## Ga₄NiEu in #63
r2SCAN meta-GGA results
shear modulus: 52.5 GPa
Young's modulus: 129 GPa

## La₃SbSe₂ in #194
PBEsol, harmonic results
lowest optical phonon at Γ (negative if imaginary) by PBEsol: 40 cm⁻¹
highest phonon at Γ without the LO shift by PBEsol: 174 cm⁻¹
lowest phonon among the waves that double the cell (negative if imaginary) by PBEsol: 22 cm⁻¹
most imaginary phonon (negative, or 0 if there is none) by PBEsol: 0 cm⁻¹
top of the phonon spectrum by PBEsol: 174 cm⁻¹
mean phonon frequency by PBEsol: 119 cm⁻¹

## Li₂V₂O₉S in #9
r2SCAN+U results
volume: 13 Å³ per atom

## Eu₅O₅Br₃ in #156
GGA-PBE results
largest atomic moment: 6.37 μB
magnetisation: 1.33 T
size of the spin polarisation at Fermi level: 100 %
lead of parallel spins over the best other order: 2 meV per magnetic atom

## InNaPo₂ in #33
r2SCAN+rVV10 results
net magnetic moment: 0.0 μB per atom

## MgSm₂N₂S in #129
a learned potential, on a structure that the potential relaxed and DFT didn't results
volume by a learned potential, on a structure that it relaxed and DFT didn't: 16.19 Å³ per atom
formation energy by a learned potential, on a structure that it relaxed and DFT didn't: -1.653 eV per atom
energy above rivals by a learned potential, on a structure that it relaxed and DFT didn't: 37 meV per atom

## NbRuK₂O₆ in #225
r2SCAN meta-GGA results
volume: 12 Å³ per atom

## MnCoLi₃O₅ in #12
r2SCAN+U results
remark: the magnetic order is undecided
largest atomic moment: 2.61 μB
magnetisation: 0.00 T
lead of parallel spins over the best other order: 0.0 meV per magnetic atom

## BiPbBe₃Ni₄ in #156
a learned potential, on a structure that the potential relaxed and DFT didn't results
volume by a learned potential, on a structure that it relaxed and DFT didn't: 13.66 Å³ per atom
formation energy by a learned potential, on a structure that it relaxed and DFT didn't: -0.226 eV per atom
energy above rivals by a learned potential, on a structure that it relaxed and DFT didn't: 88 meV per atom

## WZnSr₂O₆ in #12
HSE06 hybrid DFT results
theoretical least direct gap: 4.80 eV
density: 6.91 g/cm³
energy above competing phases: 1 meV/atom

## Cs2NiVF6 in Fm-3m
r2SCAN+U results
formation energy: -2.8 eV per atom

## BeIrWB₃ in #31, no spin
r2SCAN meta-GGA results
volume: 10 Å³ per atom

## Co₂TaB₄ in #71
r2SCAN meta-GGA results
volume: 8 Å³ per atom

## LiH₂PO₂ in #12
rev-vdW-DF2 results
volume: 13 Å³ per atom
lab value: volume = 12.86 Å³/atom (293 K, diffraction)

## K2AgAsSe4 in Fddd
GGA-PBE results
formation energy: -0.6 eV per atom

## KNbWO6 in Ima2
HSE06 hybrid DFT results
theoretical band gap: 4.7 eV